RbKCoO₃ (space group P2₁/m, no. 11) by r²SCAN → average spin moment m_s per Co site including the moments it induces 2.9 Bohr magnetons
ScPd9Zn2 (space group P4/mmm) by r²SCAN → calculated band gap E_g 0.0 eV
Ca₂H₃I (space group P3̄m1, no. 164) by r²SCAN → volume 17 Å3/atom
CeAgPb (space group P6₃mc, no. 186) by r²SCAN → Bader volume averaged over Ce sites 23.5 Å³, Bader volume averaged over Ag sites 24.7 Å³, Bader volume averaged over Pb sites 32.2 Å³
K2NaSbF6 (space group P21/c) by r2SCAN with spin–orbit coupling → magnitude of the valence-band spin splitting 0.00 meV, k-linear spin-splitting coefficient of the valence band 0.00 eV Å, spin-orbit-induced spin splitting in the conduction band 0.00 meV, conduction-band spin-splitting constant α 0.00 eV Å
ScMnCo (space group Imma, no. 74) by r²SCAN (remark: metallic, and in good metals electrons carry most of the heat) → Pugh's ductility index (B/G) 1.90, compressional wave velocity 5.55 km/s, transverse elastic wave velocity v_t 3.09 km/s, Debye velocity 3.44 km/s, characteristic Debye temperature Θ 415 K, minimal lattice thermal conductivity (k_min) 1.1 W m-1 K-1
alpha-cerium trialuminide by r²SCAN → V_zz at the Al nucleus 0.32 ×10²¹ V/m², EFG asymmetry parameter η at the Al site 0.60, Al NQCC (absolute value) 1.15 MHz, highest pure quadrupole resonance frequency of aluminum 0.325 MHz
La2WO4(TeO3)2 (space group C2/c) by r²SCAN → E(VB) − E(VB−1) 0.00 eV
Rb₆MnS₄ (space group P6₃mc, no. 186) by r2SCAN+rVV10 shifted to the HSE06 gap → calculated absorption onset relative to the band gap 0.10 eV, threshold energy for direct absorption of 10 per micrometer 4.11 eV, linear absorption coefficient (direct transitions, 589 nm) 0.00 per μm, ideal solar cell efficiency for a 0.5 μm thick absorber with direct absorption only 11.1 %
WO(PO₄) (space group P2₁2₁2₁, no. 19) by r2SCAN+U → volume 14 Å3/atom [measured: WO(PO4) (Pna21): volume = 13.67 Å³/atom (diffraction)]
Nb2WRh9 (space group P4/mmm) by r²SCAN → Bader volume averaged over Nb sites 12.0 Å³, Bader volume averaged over W sites 13.1 Å³, Bader volume averaged over Rh sites 15.0 Å³
La₅PtGa₂ (space group Pbam, no. 55) by r²SCAN → partial DOS of La 5d states at E_F per eV and La atom 1.09, partial DOS of La 4f states at E_F per eV and La atom 0.13, partial DOS of Pt 5d states at E_F per eV and Pt atom 0.18, partial DOS of Ga 4s states at E_F per eV and Ga atom 0.028, partial DOS of Ga 4p states at E_F per eV and Ga atom 0.75
CuGa₃Cr₈Se₁₆ (space group P4̄m2, no. 115) by r²SCAN → magnetic moment 0.9 Bohr magnetons per atom
TiV₈ (space group I4/mmm, no. 139) by r²SCAN → worst-axis resistivity scaling figure of merit ρ_0 × λ 11.6 ×10⁻¹⁶ Ω m²
RbAgCeBr₆ (space group P3̄1c, no. 163) by r2SCAN+rVV10 → nearest-neighbour Ce–Br distance 2.80 Å, nearest-neighbour Ag–Br distance 2.84 Å, nearest-neighbour Rb–Br distance 3.36 Å
Yb₂SiS₄ (space group P2₁/m, no. 11) by r2SCAN shifted to the HSE06 gap → calculated absorption onset relative to the band gap 0.04 eV, threshold energy for direct absorption of 10 per micrometer 2.31 eV, linear absorption coefficient (direct transitions, 589 nm) 5.2 per μm, ideal solar cell efficiency for a 0.5 μm thick absorber with direct absorption only 21.6 %
magnesium thiochromite (MgCr₂S₄) (space group P3̄m1, no. 164) by r2SCAN+rVV10 shifted to the HSE06 gap → n(E ⊥ c) at 589 nm 3.26, refractive index n in the crystallographic c direction at λ = 589 nm 3.04
Tl₂PtU₃O₁₂ (space group R3̄m, no. 166) by HSE → calculated band gap E_g 3.0 eV
Ba₃CeFe₂O₈ (space group P3̄m1, no. 164) by r2SCAN+U shifted to the HSE06 gap → threshold energy for direct absorption of 1 per micrometer 3.79 eV, calculated absorption onset relative to the band gap 0.31 eV, threshold energy for direct absorption of 10 per micrometer 4.25 eV, linear absorption coefficient (direct transitions, 589 nm) 0.00 per μm, ideal solar cell efficiency for a 0.5 μm thick absorber with direct absorption only 0.5 %
Sm2MnTiO6 (space group P21/c) by r2SCAN+U shifted to the HSE06 gap → refractive index at 589 nm at 21° to the c axis 2.21, RI at 589 nm (vibration direction 13° from a) 2.25, refractive index along the b axis at 589 nm 2.26
ZrGaAl (space group Pnma, no. 62) by r²SCAN → formation enthalpy -0.6 eV atom⁻¹
CsNa₃(NO₃)₄ (space group R32, no. 155) by r2SCAN with spin–orbit coupling → E_g (r2SCAN+SOC) 3.31 eV
La₂Co₂SnGeC (space group Cm, no. 8) by r²SCAN → nearest-neighbour Co–C distance 1.72 Å, nearest-neighbour Co–Ge distance 2.40 Å, nearest-neighbour Co–Sn distance 2.52 Å, nearest-neighbour La–C distance 2.75 Å
Y₂Pd₂Ga (space group Immm, no. 71) by r²SCAN → compression modulus 102 GPa
tetraboron decahydride (B₄H₁₀) (space group P2₁/c, no. 14) by r2SCAN with spin–orbit coupling → magnitude of the valence-band spin splitting 0.00 meV, k-linear spin-splitting coefficient of the valence band 0.00 eV Å, spin-orbit-induced spin splitting in the conduction band 0.00 meV, conduction-band spin-splitting constant α 0.00 eV Å
Ti₂VMo₆ (space group C2/m, no. 12) by r²SCAN → smallest molybdenum–molybdenum separation d_min 2.65 Å, nearest-neighbour V–Mo distance 2.68 Å, nearest-neighbour Ti–Mo distance 2.70 Å
Mg₅Au (space group Cmcm, no. 63) by r²SCAN → volume 21 Å3/atom
CaCl₂·2H₂O (space group Pbcn, no. 60) by r2SCAN+rVV10 → in-plane electron mass 0.49 mₑ, density of states effective mass for electrons 0.46 mₑ, N_c at 300 K 7.9e+18 per cm³, energy offset of the second conduction band from the first 0.91 eV, hole mass 3.6 mₑ, in-plane hole effective mass m*_h,∥ 2.5 mₑ
TaMoCo₆ (space group Pmm2, no. 25) by r²SCAN → 5d-projected electron count per Ta site in the occupied bands 4.2, barycentre of the filled part of the Ta 5d band referenced to the Fermi energy -3.07 eV, 4d-projected electron count per Mo site in the occupied bands 5.4, barycentre of the filled part of the Mo 4d band referenced to the Fermi energy -3.08 eV, 3d-projected electron count per Co site in the occupied bands 7.7, barycentre of the filled part of the Co 3d band referenced to the Fermi energy -2.59 eV
KLu(CO₃)₂ (space group C2/c, no. 15) by r²SCAN → hole effective mass at 8° from [101] 2.3 mₑ, effective hole mass parallel to b 2.4 mₑ, hole effective mass at 4° from [101̄] 30 mₑ
NaYbMo₂O₈ (space group I4̄, no. 82) by r²SCAN → magnitude of the Yb spin magnetic moment with spin-orbit coupling 0.86 Bohr magnetons, total spin magnetization with SOC 0.92 μB per formula unit
Hf₃Zr₄TaN₈ (space group R3̄m, no. 166) by r²SCAN → formation enthalpy -1.8 eV atom⁻¹